Task: estimate the DFT-r2SCAN result for NaB3O5 in P21/c, No. 14.
Answer: theoretical min. direct gap 5.99 eV

Task: estimate the PBE0 result for ε-FeSi in P213, No. 198.
Answer: a-axis lattice constant 4.495 angstrom
In the lab, FeSi (P213) shows a = 4.495 Å.

Task: estimate the r2SCAN0 result for TlGaTe2 in I4/mcm, No. 140.
Answer: theoretical energy band gap 1.9 eV
Experimentally, it has a band gap of 0.84 eV (thermal gap from electrical transport).

Task: estimate the RPBE result for pyrochlore La2Hf2O7 in Fd-3m.
Answer: a-axis lattice constant 10.916 angstrom
When it is measured, a = 10.78 Å (pyrochlore).